DFT results

DFT (LDA) gives Al1 In3 Sc4 (space group P4/mmm) an E_form of -0.52 eV per atom.
DFT-r2SCAN predicts that C5 Hf1 Ti5 (space group C2/m) has an E_form of -0.92 eV per atom.
DFT-r2SCAN gives Mg1 Ni4 Zr1 (space group F-43m) a B0 of 167 GPa.
DFT-r2SCAN gives Ga1 Mg2 O6 Sb1 (space group R3) an E_form of -2.29 eV per atom.
r2SCAN+DMFT at 600 K with J = 0.65 eV and a fixed double counting predicts that Mn3As (space group Cmcm) (j: 0.65, double counting: fixed, bands: r2scan, kelvin: 600) has a relative change in ρ at one-tenth of the assumed scattering rate of 0.00 %, a DMFT power factor in the paramagnetic state at 600 K of 0.0 μW/(cm K²) and an electronic thermal conductivity κe in the paramagnetic state at 600 K from DMFT of 7.4 W/m-K.
DFT-r2SCAN predicts that Nb3 Si2 (space group P4/mbm) has a principal plasma energy ratio ħω_p,mid/ħω_p,max of 1, a total solar absorptance of a smooth, flat surface of 43 %, a visible light transmittance of a film 10 nm thick of 24 %, a −ε1/ε2 at 633 nm of 0.00, a R(633 nm) of 55 % and a difference in reflectivity between polarization directions at a wavelength of 633 nm of 0 points.
r2SCAN+rVV10, from the optical spectrum predicts that Hf6 Pb2 Re1 (space group P-62m) has a plasma frequency ωp of the free electrons of 3.42 eV.
phonons alone in r2SCAN, at 300 K predicts that MgSc2S3 (space group Immm) (spin-orbit: if heavy) has an electron-phonon resistivity ρe-ph at T = 300 K of 39.49 micro-ohm cm and a conduction-electron mean free path at 300 K calculated with r2SCAN plus any correction for spin-orbit interaction of 3.9 nm.
DFT-r2SCAN gives Co9 Si4 Sm1 (space group I4/mcm) a shear elastic modulus of 77 GPa and an E of 205 GPa.
a photodiode's simulation (drift-diffusion, with HSE06's gap and carriers and r2SCAN+rVV10's spectrum) gives Br2 Pd1 Te1 (space group P-1) (remark: for evenly absorbed light, since the calculation absorbs none) a photodiode 3 dB bandwidth of 4.72 GHz and a saturation current density J_sat of 3482.1 A/cm².
Boltzmann equation in the hybrid HSE06 gives huebnerite manganese tungsten oxide (temperature: 300) a HSE06 mean relative line width of the phonon modes at 300 K from the Peierls-Boltzmann equation of 2.21 % and a relative coherence contribution to the lattice thermal conductivity at 300 K (BTE, HSE06) of 7.03 %.
r2SCAN+rVV10 gives As4 Si2 Sr3 (space group C2/c) a volume of 26.7 Å^3/atom. In the lab, it shows a volume of 26.78 Å³/atom (diffraction).
DFT-r2SCAN predicts that Ag4 Sb1 Se5 (space group I4/m) has an E_form of -0.14 eV per atom.
r2SCAN+rVV10 gives the (010) Cu2 Se1 Si1 Te2 surface (space group Cc) a γ_surf of 0.47 J m-2.
HSE06 with spin-orbit coupling where it matters, at 300 K gives Ag1 In5 Te8 (space group P-42m) a conduction-band DOS effective mass from HSE06 of 0.12 m₀.
r2SCAN+rVV10 gives the (01-15) surface of Ta2Be3Zn (space group R-3m) a work function Φ of 4.37 eV.